crystal  symmetry  case  experimental value  functional  remark  result
3R-MoSSe  -  -  MoSSe (Janus 2H-type monolayer, P3m1): highest zone-centre phonon = 441 cm⁻¹ (monolayer, 298 K, Raman)  GFN1-xTB (tight binding)  doubtful: it relaxed to a cell whose proportions differ from the given one's by over 8%; without LO-TO splitting  ω_max(Γ) 364 cm⁻¹
Ti2NbMoS8  C2/m  +1% biaxial strain parallel to (100)  -  GFN1-xTB (tight binding)  -  cell volume per atom 18 Å³ per atom
L11 NiCu  R-3m  -  -  LDA  -  ⟨v_F⟩ 3.687 10⁵ m/s
L12 PdCu3  -  constrained to the AuCu3 lattice  -  EAM (force field)  -  incompressibility 112 GPa